[LDA] FeWN2 [P-6m2, #187]: theoretical band gap = 0.00 eV
[HSE06] Al2B2N3P [P-6m2, #187]: theoretical band gap = 0.87 eV
[rev-vdW-DF2] ZrCl3 [P63/mcm, #193], (10-10) biaxial strain, ε = -3.6%: theoretical band gap = 0.00 eV
[PBE+D3] Sn4CuAu3 [P-3m1, #164], (0001) biaxial strain, ε = -1%: theoretical band gap = 0.00 eV
[PBE] LaAlSi [I41md, #109], biaxially strained by +2% in the (001) plane, cell otherwise fixed: theoretical band gap = 0.00 eV
[PBEsol] PbSeO3, sheet, +1.5% biaxial strain in its plane: theoretical band gap = 3.65 eV
[r2SCAN] BaCa2PbO [P4/mmm]: theoretical band gap = 0.00 eV
[HSE06@PBE] Ba2CaWO6 [I4/m]: theoretical band gap = 4.65 eV [observed: optical gap 3.6 eV (at room temperature, from the onset of optical absorption)]